formula	space group	system	functional	remark	result	lab value
cubic AlVRe2	F-43m, no. 216	-	PET-OMAD-S (machine-learned potential)	-	G_Hill 68.50 GPa; polycrystalline Young's modulus (Hill) 188.7 GPa; largest normal-mode wavenumber at the simulation cell's Brillouin-zone center 348.5 cm-1; AlRe3–AlV3 mixing energy (Fm-3m endmembers as reference) -82.29 meV per atom; Hill-averaged Poisson ratio 0.377; aggregate compressional wave velocity VP 5.096 km s⁻¹	-
rhombohedral InSe	R3m, no. 160	2D slab, 1 layer	PBE+D3(BJ)	-	hole effective mass (harmonic mean over directions) 4.774 m₀	-
tetragonal La2BiO2	I4/mmm, no. 139	-	r²SCAN	doubtful	electronic density of states near the Fermi level (within about 0.4 eV) 0.154 states/eV per atom	-
orthorhombic LiMgF3	Cmcm, no. 63	-	PBEsol	-	average high-frequency dielectric constant 2.058; directionally averaged long-wavelength refractive index 1.435	-
ScGaO3	R-3	-	SevenNet-0 (machine-learned potential)	-	ΔHf -2.69 eV/atom	-
MoVS2Te2	P-6m2	-	LAK	doubtful: it includes the strain energy of another functional's geometry	ΔHf -0.47 eV/atom	-
YPtCd	-	(110) film, about 8 Å thick, with Mg for the outermost Cd	optB88-vdW	-	E_vac − EF 3.28 eV	-
alpha-SnSe	Pnma	sheet, 4 layers	LAK	doubtful	hole effective mass (harmonic mean over directions) 0.261 m₀	-
monoclinic Al2In2GaP5	Pm, no. 6	point defect Al(P)^{0} (site 6 of 10), 40-atom cell, from the pure elements	SevenNet-0+D3(BJ) (machine-learned potential)	-	energy of formation 2.47 eV	-
tetragonal Ba2SrPbO	P4/mmm, no. 123	-	r²SCAN	doubtful: the cell and its end members may not have kept one structure	Ba3PbO–Sr3PbO mixing energy (Pm-3m endmembers as reference) 23.65 meV per atom	-
tetragonal NiFe	P4/nmm, no. 129	-	PBE	-	electronic density of states near the Fermi level (within about 0.2 eV) 0.901 states/eV per atom; average band velocity magnitude at EF 3.077 10⁵ m/s; largest single-site spin moment (m_max) 2.544 μB	Fe0.5Ni0.5 (alloy, Fm-3m): ordered moment = 2.54 μB (single crystal, for Fe, 300 K, disordered, neutron scattering)
hexagonal ZrMoS4	P-6m2, no. 187	point defect S(Mo)^{0}, 24-atom cell, from the pure elements	PET-OMAD-S (machine-learned potential)	doubtful: it includes the strain energy of another functional's geometry	energy of formation 4.60 eV	-
Cu3Au-type Cu3Pt	-	(111) face, 4.3 Å film	RPBE	doubtful: it includes the strain energy of another functional's geometry	E_surf 1.20 J/m²	-
cubic NaI	Fm-3m, no. 225	-	PET-OMat-S+D3(BJ) (machine-learned potential)	-	volume per atom 32.2 Å3/atom	volume = 33.90 Å³/atom (diffraction)
orthorhombic CoPt2Ni2	Imm2, no. 44	-	PW91	-	magnetization M 0.76 Bohr magnetons per atom	-
tetragonal CaN2	I4/mmm, no. 139	point defect V(N)^{0}, 24-atom cell	r²SCAN	-	electronic density of states near the Fermi level (within about 0.4 eV) 0.458 states/eV per atom	-
B1 MgO	-	point defect As(O), 1 in 16	PBEsol	-	unit-cell edge length a 4.325 Å; avg. dopant–NN distance (6 neighbors) 2.371 Å; relative variation of the volume per atom 8.468 %	-
orthorhombic CoPd2Ni3	Amm2, no. 38	-	PBE	-	electronic density of states near the Fermi level (within about 0.2 eV) 1.395 states/eV per atom; degree of spin polarisation around EF -76.54 %; largest single-site spin moment (m_max) 1.931 μB	-
monoclinic SnPtS2Se2	Pm, no. 6	point defect Bi(Se) (next to 1 Pt and 2 Sn), 1 in 8	LDA	-	calculated electronic gap between occupied and empty levels 0.000 eV	-
hexagonal MgIn2TiN4	P-6m2, no. 187	point defect Cd(In), 1 in 8	PBEsol	-	substitutional energy 1.53 eV	-
wurtzite LiCl	-	(11-20) face, 9.8 Å film	r2SCAN+D4	-	VBM depth below vacuum 7.92 eV	-
AlB2-type YB2	-	point defect V(Y)^{0}, 24-atom cell, Y-rich	r²SCAN	-	energy of formation 4.74 eV	-
TiSi	Cmmm	(100) surface, 9.0 Å film	LDA	-	E_vac − EF 4.13 eV	-
monoclinic Ba2GeSe2S2	P21/m, no. 11	-	MACE-MPA-0 (machine-learned potential)	-	volume per atom 30.6 Å3/atom	-